Task: estimate the DFT-HSE06 result for V4Ga2O9 (C2/c, #15).
Answer: sizes of the largest moments within atomic spheres (V) 1.52 μB

Task: estimate the DFT-HSE06 result for In2CeNaCl6 (C2/m, #12).
Answer: sizes of the largest moments within atomic spheres (Ce) 0.98 μB

Q: What does DFT-HSE06 give for Mn2CrSbO6 (P21/c)?
A: The sizes of the largest moments within atomic spheres (Mn) is 4.22 μB and the sizes of the largest moments within atomic spheres (Cr) is 2.46 μB.
In experiments on it, the ordered moment is 4.8 μB (for Mn, 2 K, neutron powder diffraction) and the ordered moment is 2.7 μB (for Cr, 2 K, neutron powder diffraction).

Q: What does DFT-HSE06 give for SnTiKCl6 (C2/c, #15)?
A: The sizes of the largest moments within atomic spheres (Ti) is 0.83 μB.

Task: estimate the DFT-HSE06 result for NiCaH3BP2O10 (C2/c, #15).
Answer: sizes of the largest moments within atomic spheres (Ni) 1.75 μB

Q: What does DFT-HSE06 give for C4H12Cu3N20 (P-1, #2)?
A: The sizes of the largest moments within atomic spheres (Cu) is 0.67 μB.

Task: estimate the DFT-HSE06 result for Th3Ce5N8 (R-3m, #166).
Answer: sizes of the largest moments within atomic spheres (Ce) 0.92 μB

Task: estimate the DFT-HSE06 result for MgMn2Sb4O12 (P1).
Answer: sizes of the largest moments within atomic spheres (Mn) 4.16 μB

Q: What does DFT-HSE06 give for MoLi5O5 (C2/m, #12)?
A: The sizes of the largest moments within atomic spheres (Mo) is 0.48 μB.

Task: estimate the DFT-HSE06 result for Ti3Br7Cl (Cm, #8).
Answer: sizes of the largest moments within atomic spheres (Ti) 1.45 μB

Task: estimate the DFT-HSE06 result for ZrMg2BiO6 (R3, #146).
Answer: sizes of the largest moments within atomic spheres (O) 0.19 μB and sizes of the largest moments within atomic spheres (Bi) 0.12 μB

Task: estimate the DFT-HSE06 result for CoTeO4 (P2/m, #10).
Answer: sizes of the largest moments within atomic spheres (Co) 2.62 μB

Task: estimate the DFT-HSE06 result for RhRb2Cl4F2 (C2/m, #12).
Answer: sizes of the largest moments within atomic spheres (Rh) 0.61 μB

Task: estimate the DFT-HSE06 result for Mn2FeTi3P6O24 (R3, #146).
Answer: sizes of the largest moments within atomic spheres (Mn) 4.36 μB and sizes of the largest moments within atomic spheres (Fe) 3.47 μB

Task: estimate the DFT-HSE06 result for Sn2FeBaF8 (P-1, #2).
Answer: sizes of the largest moments within atomic spheres (Fe) 3.42 μB

Task: estimate the DFT-HSE06 result for PdTiGe (P63mc, #186).
Answer: sizes of the largest moments within atomic spheres (Ti) 0.49 μB

Task: estimate the DFT-HSE06 result for C6H6CuN2O4 (C2/c, #15).
Answer: sizes of the largest moments within atomic spheres (Cu) 0.76 μB

Task: estimate the DFT-HSE06 result for ZrNi2Sr2S5 (C2/m, #12).
Answer: sizes of the largest moments within atomic spheres (Ni) 0.91 μB

Q: What does DFT-HSE06 give for Na4CoO3 (Cc)?
A: The sizes of the largest moments within atomic spheres (Co) is 2.42 μB and the sizes of the largest moments within atomic spheres (O) is 0.16 μB.

Task: estimate the DFT-HSE06 result for Mn(OH)Br (P63mc).
Answer: sizes of the largest moments within atomic spheres (Mn) 4.28 μB

Task: estimate the DFT-HSE06 result for CrIn3O6 (P21/c, #14).
Answer: sizes of the largest moments within atomic spheres (Cr) 2.44 μB

Task: estimate the DFT-HSE06 result for FeCdI4 (I-4, #82).
Answer: sizes of the largest moments within atomic spheres (Fe) 3.60 μB

Task: estimate the DFT-HSE06 result for VMgF5 (C2/c, #15).
Answer: sizes of the largest moments within atomic spheres (V) 1.52 μB

Task: estimate the DFT-HSE06 result for CrFr2I6 (Fm-3m, #225).
Answer: sizes of the largest moments within atomic spheres (Cr) 3.19 μB